[GW (G₀W₀@r2SCAN)] Mg2Cd4SSe5 (Pm), neutral Se vacancy (site 5 of 5), 48-atom cell (remark: doubtful: the step to a band edge, which was taken from another method's bands, may not hold here): calculated widest gap near the Fermi level = 2.265 eV, calculated gap between filled and empty levels = 2.265 eV
[DFT (r2SCAN)] LiHFeAsO5 (P-1), P substituting for O (site 4 of 5), 1 in 20 (remark: not the ground state): calculated widest gap near the Fermi level = 0.873 eV, calculated gap between filled and empty levels = 0.873 eV
[DFT-PBEsol] GeO2 (Pna2_1, orthorhombic), neutral H in an interstitial position, 24-atom supercell: calculated widest gap near the Fermi level = 3.201 eV, calculated gap between filled and empty levels = 0.000 eV; vs measured: undoped GeO2 (rutile, P42/mnm): band gap 4.68 eV
[HISS+SOC] MgCdHg2Te4 (R3m, rhombohedral), Zn substituting for Cd, site fraction 1/4: calculated widest gap near the Fermi level = 0.770 eV, calculated gap between filled and empty levels = 0.770 eV
[rMS-RPBEl] MgCd2Zn3Te6 (Pm, monoclinic): calculated widest gap near the Fermi level = 1.178 eV, calculated gap between filled and empty levels = 1.178 eV
[TPSSh] 2H-AgAlO2, Li substituting for Ag, site fraction 1/8: calculated widest gap near the Fermi level = 2.619 eV, calculated gap between filled and empty levels = 2.619 eV; vs measured: undoped AgAlO2 (Pna21): band gap 2.83 eV
[hybrid DFT (HSE06)] rhombohedral BiFeO3, Pt substituting for Fe, site fraction 1/8: calculated widest gap near the Fermi level = 1.912 eV, calculated gap between filled and empty levels = 0.000 eV, net spin moment of the cell = 4 μB, largest spin moment on one atom = 4.122 μB
[hybrid DFT (HSE06)] perovskite SrHfS3 (Pnma, orthorhombic), K substituting for Sr, site fraction 1/8: calculated widest gap near the Fermi level = 2.278 eV, calculated gap between filled and empty levels = 0.000 eV
[hybrid DFT (HSE06)] Ag2CdSiSe2Te2 (C2, monoclinic), B substituting for Si, site fraction 1/4 (remark: doubtful: a missing or small moment may come from starting with too little spin, or none): calculated widest gap near the Fermi level = 1.148 eV, calculated gap between filled and empty levels = 0.000 eV
[GW (G₀W₀@r2SCAN)] chalcopyrite CuGaTe2: calculated widest gap near the Fermi level = 1.001 eV, calculated gap between filled and empty levels = 1.001 eV; vs measured: band gap 1.2 eV (chalcopyrite, 300 K)
[rVV10] SnPtS3Se (Cm), Al substituting for Pt, 1 in 6: calculated widest gap near the Fermi level = 0.478 eV, calculated gap between filled and empty levels = 0.000 eV
[DD-RSH-CAM] V2O5 (Cc, monoclinic), neutral H in an interstitial position, 28-atom supercell (remark: doubtful): calculated widest gap near the Fermi level = 3.438 eV, calculated gap between filled and empty levels = 3.438 eV; vs measured: undoped V2O5 (orthorhombic, Pmmn): optical gap 2.2 eV (single crystal, optical absorption edge)